* AlN (space group F-43m): HSE06 calculated largest energy gap near the Fermi level 4.571 eV, calculated electronic gap between occupied and empty levels 4.571 eV [expt.: band gap 5.34 eV (zincblende)]
* ZnGeCS (space group I212121): PBEsol calculated largest energy gap near the Fermi level 0.478 eV, calculated electronic gap between occupied and empty levels 0.478 eV
* GeBiSb3Te7 (space group P3m1, no. 156), neutral antimony monovacancy (site 2 of 3), supercell size: 36 atoms: vdW-DF-cx calculated largest energy gap near the Fermi level 0.470 eV, calculated electronic gap between occupied and empty levels 0.000 eV
* Zn5Se4Te (space group I-4m2, no. 119), antimony-for-zinc substitution (site 1 of 3), with 10% antimony: r²SCAN calculated largest energy gap near the Fermi level 0.626 eV, calculated electronic gap between occupied and empty levels 0.000 eV
* indium gallium selenide (InGa7Se8) (space group P1, no. 1), neutral gallium monovacancy (site 4 of 7), supercell size: 32 atoms: PBE+D3(BJ) calculated largest energy gap near the Fermi level 0.677 eV, calculated electronic gap between occupied and empty levels 0.000 eV
* elemental silicon, substitutional carbon dopant, 1/32 substitution: rSCAN calculated largest energy gap near the Fermi level 0.701 eV, calculated electronic gap between occupied and empty levels 0.701 eV [expt.: undoped Si (diamond cubic, Fd-3m): band gap 1.1 eV]
* carbon, substitutional nitrogen dopant in a sheet, with 12.5% nitrogen: SCC-DFTB+LJ (tight binding) calculated largest energy gap near the Fermi level 0.522 eV, calculated electronic gap between occupied and empty levels 0.000 eV
* WSSe (space group P-6m2, no. 187), tellurium-for-selenium substitution (site 2 of 2), 1/16 substitution: HSE06@PBE calculated largest energy gap near the Fermi level 1.133 eV, calculated electronic gap between occupied and empty levels 1.133 eV [expt.: WSSe (P3m1): optical gap 1.9 eV (film, 1 layer, 0 K, photoluminescence)]
* scandium aluminum nitride (Sc3Al2N5) (space group C2/m, no. 12), neutral nitrogen monovacancy (next to 1 Al and 5 Sc), supercell size: 30 atoms: PBEsol calculated largest energy gap near the Fermi level 0.295 eV, calculated electronic gap between occupied and empty levels 0.000 eV
* SrMgSe2 (space group R-3m), neutral Mg vacancy, under -1.5% of biaxial strain in the (0001) plane ({111} on the underlying cubic axes), 28-atom cell: LDA (remark: doubtful) calculated largest energy gap near the Fermi level 2.207 eV
* HfZr2TiO8 (space group Pm): HSE06 calculated largest energy gap near the Fermi level 4.660 eV, calculated electronic gap between occupied and empty levels 4.660 eV
* Al2SeS (space group P-6m2): HSE06 calculated largest energy gap near the Fermi level 1.878 eV, calculated electronic gap between occupied and empty levels 1.878 eV
* ZrSnS4 (space group Imma), neutral H interstitial, 24-atom cell: r²SCAN calculated largest energy gap near the Fermi level 0.713 eV, calculated electronic gap between occupied and empty levels 0.000 eV
* AlGaBAs3 (space group C222_1, no. 20): r²SCAN calculated largest energy gap near the Fermi level 1.393 eV, calculated electronic gap between occupied and empty levels 1.393 eV
* magnesium lead iodide (MgPbI4) (space group P-3m1, no. 164): HSE06@PBE calculated largest energy gap near the Fermi level 2.985 eV, calculated electronic gap between occupied and empty levels 2.985 eV
* magnesium aluminum niobium oxide (Mg4AlNbO8) (space group I-4, no. 82): SCAN calculated largest energy gap near the Fermi level 4.081 eV, calculated electronic gap between occupied and empty levels 4.081 eV
* HgZn3Te4 (space group P3m1): TPSS calculated largest energy gap near the Fermi level 0.545 eV, calculated electronic gap between occupied and empty levels 0.545 eV
* scandium aluminum nitride (ScAlN2) (space group P-4m2, no. 115), neutral scandium monovacancy, supercell size: 32 atoms: PBE calculated largest energy gap near the Fermi level 1.622 eV, calculated electronic gap between occupied and empty levels 0.455 eV
* Hf3ZrO8 (space group I-42m): vdW-DF-cx calculated largest energy gap near the Fermi level 4.386 eV, calculated electronic gap between occupied and empty levels 4.386 eV
* InGaAlN3 (space group Cm): HSE06@PBE calculated largest energy gap near the Fermi level 2.024 eV, calculated electronic gap between occupied and empty levels 2.024 eV
* indium sesquioxide (space group R3m, no. 160), neutral oxygen monovacancy (site 2 of 3), supercell size: 35 atoms: SCAN calculated largest energy gap near the Fermi level 1.084 eV, calculated electronic gap between occupied and empty levels 1.084 eV [expt.: undoped In2O3 (Ia-3): band gap 2.8 eV (indirect)]
* potassium sodium lithium selenide (KNaLi2Se2) (space group P4mm, no. 99), neutral selenium monovacancy (site 2 of 2), supercell size: 24 atoms: HSEsol calculated largest energy gap near the Fermi level 1.585 eV, calculated electronic gap between occupied and empty levels 0.879 eV
* lithium scandium bismuth oxide (LiScBi2O7) (space group C2, no. 5): r²SCAN calculated largest energy gap near the Fermi level 2.362 eV, calculated electronic gap between occupied and empty levels 1.137 eV
* Ge3Si3N8 (space group R3, no. 146): PBE+D3(BJ) calculated largest energy gap near the Fermi level 2.861 eV, calculated electronic gap between occupied and empty levels 2.861 eV
* LiAlO2 (space group P41212): B3LYP calculated largest energy gap near the Fermi level 6.782 eV, calculated electronic gap between occupied and empty levels 6.782 eV
* W4SSe7 (space group P3m1, no. 156), neutral sulfur self-interstitial, supercell size: 36 atoms: PBE0@PBE calculated largest energy gap near the Fermi level 1.608 eV, calculated electronic gap between occupied and empty levels 1.608 eV
* willemite-II Si3N4 (space group I-43d), O substituting for N, 12.5% O: PBE+D3(BJ) calculated largest energy gap near the Fermi level 3.136 eV, calculated electronic gap between occupied and empty levels 0.000 eV [expt.: undoped Si3N4 (Fd-3m): band gap 4.85 eV (powder, soft X-ray emission and absorption)]
* yttrium lutetium chloride (YLuCl6), two-dimensional crystal: r²SCAN calculated largest energy gap near the Fermi level 5.728 eV, calculated electronic gap between occupied and empty levels 5.728 eV
* tetragonal PbTiO3 (space group P4mm): HSE06 calculated largest energy gap near the Fermi level 2.907 eV, calculated electronic gap between occupied and empty levels 2.907 eV
* SnSi7Ge8 (space group I-4m2, no. 119), neutral tin on the germanium site (next to 3 Si and 1 Sn), supercell size: 32 atoms: HSEsol calculated largest energy gap near the Fermi level 0.722 eV, calculated electronic gap between occupied and empty levels 0.722 eV
* lithium tantalum niobium oxide (Li2TaNbO6) (space group R3, no. 146), neutral niobium on the tantalum site, supercell size: 40 atoms: HSE06@PBE calculated largest energy gap near the Fermi level 5.968 eV, calculated electronic gap between occupied and empty levels 5.968 eV
* europium lead telluride (EuPb3Te4) (space group Pm-3m, no. 221): PBE0 calculated largest energy gap near the Fermi level 1.772 eV, calculated electronic gap between occupied and empty levels 1.772 eV, max. atomic spin moment ms 6.715 Bohr magnetons